At the SOGGA11 level, copper germanium sulfide (Cm, monoclinic) (remark: doubtful: it includes the strain energy of another functional's geometry) shows a formation enthalpy of -0.08 eV per atom. In the lab, Cu2GeS3 (Cc) shows a formation enthalpy of -213.7 kJ/mol (298 K, EMF with Cu4RbCl3I2 solid electrolyte).